DFT results

crystal & symmetry & system & functional & remark & result & experiment \\
\hline
Sc5Ga3N8 & R-3m, no. 166 & constrained to the Sc5Al3N8 lattice & HSE & - & calculated electronic band gap 1.94 eV & - \\
Ga4BP4Sb & R3m & - & r²SCAN & - & lattice constant a 3.832 Å; c-axis lattice parameter 47.40 Å; ρ 4.425 g/cm³; average nearest-neighbour interatomic distance 2.324 Å; shortest Ga–neighbor distance in the first coordination shell 2.322 Å; longest Ga bond length in the first coordination shell 2.502 Å & - \\
Ti6Ru2CoNiCu2 & I4mm & - & GGA-PBEsol & - & polycrystalline transverse sound velocity 2.855 km s⁻¹; θ_D from the mean sound velocity 399.7 K & - \\
K2CN2 (potassium carbodiimide) & C2/m, no. 12 & - & r²SCAN0 & - & calculated minimum direct band gap 5.639 eV & - \\
Mg6GeO8 & Fm-3m, no. 225 & - & GGA-PBEsol & - & bulk modulus K 142 GPa & - \\
BaIn2AgZn & I4mm & - & HSE & - & bulk modulus K 43 GPa & - \\
33R-silicon carbide & - & (0001) plane strained biaxially by +3% & PET-OMat-S (machine-learned potential) & - & mean atomic volume 11.1 Å^3/atom & unstrained SiC (P3m1): volume = 10.35 Å³/atom (diffraction) \\
CsCa4As3 & P4/mmm, no. 123 & - & LDA & - & calculated minimum direct band gap 0.716 eV & - \\
AgCu5 & P4/mmm, no. 123 & pressure: 10 GPa & BEEF-vdW & without LO-TO splitting & top zone-centre optical mode 259 cm^-1 & - \\
Sr2AuO2I & R-3m, no. 166 & - & PBEsol+D3(BJ) & - & average electron effective mass 0.61 mₑ & - \\
Br3F & Cmc2_1, no. 36 & pressure: 2 GPa & GGA-PBEsol & - & calculated electronic band gap 1.36 eV & - \\
NiCuIn4 & P4/mmm, no. 123 & - & HSE & - & mean atomic volume 20.3 Å^3/atom & - \\
InGaN2 & R3m, no. 160 & - & B1WC & - & calculated electronic band gap 1.11 eV & In0.5Ga0.5N (alloy, wurtzite, P63mc): band gap = 1.75 eV (film, 295 K, optical absorption) \\
Cs3RbPb4I12 & Pm, no. 6 & - & r²SCAN & - & polycrystalline transverse sound velocity 1.109 km s⁻¹; θ_D from the mean sound velocity 102.8 K & - \\
In5P4Sb & I-4m2, no. 119 & (001) plane strained biaxially by -3% & LDA & - & calculated electronic band gap 0.00 eV & - \\
MnAu4 & I4/m, no. 87 & - & PBEsol+SOC & - & net spin moment 0.82 μ_B/atom & saturation moment per atom = 0.83 μB (macroscopic magnetization) \\